First-principles data

compound  symmetry  system  observed  method  remark  result
rhombohedral Hg2Li2SrP2  R-3m, No. 166  -  -  rMS-RPBEl  -  calculated band-gap energy 0.00 eV
tetragonal MgHg2Be2Te5  I-4m2, No. 119  -  -  GGA-PBEsol  -  formation energy per atom -0.30 eV/atom
monoclinic NbRu3O8  C2/m, No. 12  -  -  LDA  -  density of states N(E) averaged over approximately E_F ± 0.4 eV 0.718 states/eV per atom
rhombohedral NaLi2Rh3S6  R-3, No. 148  -  -  GGA-PBEsol  -  hole effective mass m_h* harmonically averaged over directions 1.249 m_0
rhombohedral ordered Hg0.75Mg0.25Se0.5Te0.5  R3m, No. 160  -  -  PET-OMat-S (machine-learned potential)  -  atomic volume 32.9 A^3/atom
trigonal germanium(IV) selenide (GeSe2)  P3121, No. 152  -  -  GGA-PBEsol  -  conduction-band effective mass 0.47 m_0
trigonal GeP4S7  P-3m1, No. 164  -  -  HSE  doubtful: it includes the strain energy of another functional's geometry  formation energy per atom 0.17 eV/atom
monoclinic C5H4Br2OS2  C2/c, No. 15  -  volume 15.00 Å³/atom (100 K, diffraction)  r2SCAN+D3(BJ)-ATM  -  atomic volume 15.0 A^3/atom
hexagonal chromium monosulfide (CrS)  P63/mmc, No. 194  using the CrSe cell parameters  -  PBEsol+DMFT  -  largest long-lived d-shell local moment in the paramagnetic state 3.902 μ_B; largest equal-time local magnetic moment of any d shell 4.042 μ_B
Mn2Fe5Al  I4/mmm  -  -  PBEsol+SOC  -  magnetization M 1.20 μB per atom
Fe3Ga  Pm-3n  -  Fe3Ga (Pm-3m): volume 12.45 Å³/atom (diffraction)  PET-OMat-S (machine-learned potential)  -  atomic volume 12.2 A^3/atom
Ga2SeTe2  R-3m  on the lattice of Sb2SeTe2  -  r2SCAN+rVV10  -  density of states N(E) averaged over approximately E_F ± 0.2 eV 0.482 states/eV per atom
monoclinic Ca2Cd3Cu2  C2/m, No. 12  (001)-plane biaxial strain: +1.6%  -  PET-OMat-S (machine-learned potential)  -  atomic volume 22.6 A^3/atom
tetragonal Fe5Co4Ni  P4/mmm, No. 123  -  -  GGA-PBEsol  -  a-axis length 2.820 angstrom; unit-cell edge length c 13.81 angstrom; mass density 8.678 g/cm^3; ⟨d_NN⟩ 2.421 angstrom
tetragonal Sr6CTeCl6  P4/mmm, No. 123  -  -  r2SCAN+rVV10  -  atomic volume 31.1 A^3/atom
rhombohedral In4Al2P3Sb2As  R3, No. 146  -  -  r²SCAN  -  formation energy per atom -0.31 eV/atom
trigonal Zn6STe5  P3m1, No. 156  (10-10)-plane biaxial strain: +1.5%  -  GW (G₀W₀@PBEsol)  -  calculated band-gap energy 1.17 eV
tetragonal Ir2Ni4In2C  P4/mmm, No. 123  -  -  r²SCAN  -  formation energy per atom -0.10 eV/atom
Ti4RuCo4Ni  P4/mmm  -  -  PET-OMat-S (machine-learned potential)  -  isotropic shear modulus μ (Hill approximation) 76.02 GPa; E_VRH 198.5 GPa; stiffness matrix element C11 258.6 GPa; stiffness matrix element C12 157.0 GPa; stiffness matrix element C13 105.3 GPa; stiffness matrix element C33 280.1 GPa
orthorhombic FeAg3F7  Cmmm, No. 65  -  -  AM05  -  density of states N(E) averaged over approximately E_F ± 0.4 eV 0.567 states/eV per atom; near-E_F spin polarization 32.18 %; maximum local spin moment 3.997 μ_B
Ta2Ti2WRu3  P4mm  -  -  GGA-PBEsol  -  density of states N(E) averaged over approximately E_F ± 0.2 eV 0.488 states/eV per atom; isotropic shear modulus μ (Hill approximation) 92.05 GPa; E_VRH 245.2 GPa; stiffness matrix element C11 382.1 GPa; stiffness matrix element C12 191.8 GPa; stiffness matrix element C13 156.2 GPa
tetragonal Li2TlCl5  I4mm, No. 107  -  -  r²SCAN  -  conduction-band effective mass 0.53 m_0
tetragonal CoPtPdNi5  P4/mmm, No. 123  -  -  LDA  -  density of states N(E) averaged over approximately E_F ± 0.2 eV 1.389 states/eV per atom; near-E_F spin polarization -67.25 %; maximum local spin moment 1.857 μ_B
K2NiF4-type distrontium titanate  -  [110]–[001] shear strain: +1.5%  -  HSE  -  calculated minimum direct band gap 3.721 eV; strain-induced change in total energy 0.714 meV atom⁻¹; shear stress τ 1.118 GPa
monoclinic ZrTi2VC4  C2/m, No. 12  (001)-plane biaxial strain: -3.6%, cell clamped out of plane  -  GFN1-xTB (tight binding)  -  strain-induced change in total energy 54.49 meV atom⁻¹; direction-averaged in-plane stress σ_ip (positive for tension) -27.80 GPa
KRhSe2  R-3m  -  -  GGA-PBEsol  -  formation energy per atom -0.73 eV/atom
LuGeNO2  Imma  -  -  HSE  doubtful: it includes the strain energy of another functional's geometry  formation energy per atom -1.83 eV/atom
tetragonal sodium lanthanum titanate (NaLaTi2O6)  P4/mmm, No. 123  -  -  GGA-PBEsol  doubtful  conduction-band effective mass 0.60 m_0
tetragonal Li2SrGeSe4  I-42m, No. 121  at 0.5 GPa  -  GAM  -  E_onset (α = 10 μm⁻¹) 3.006 eV; reflectance at 589 nm 21.89 %; real refractive index (589 nm) 2.758; extinction coefficient k at 589 nm 0.010; real refractive index (193 nm) 1.974; extinction coefficient k at 193 nm 1.984
monoclinic HfS2Br2  C2/m, No. 12  (001)-plane biaxial strain: +4.5%  -  r2SCAN+D3(BJ)  -  direction-averaged in-plane stress σ_ip (positive for tension) 3.786 GPa
trigonal ordered PtSe1.75Te0.25  P3m1, No. 156  -  -  LDA  doubtful: it relaxed to a cell whose proportions differ from the given one's by over 8%  atomic volume 19.9 A^3/atom
orthorhombic C2HgN2Se2  Cmce, No. 64  -  -  r2SCAN+D3(BJ)  -  atomic volume 21.7 A^3/atom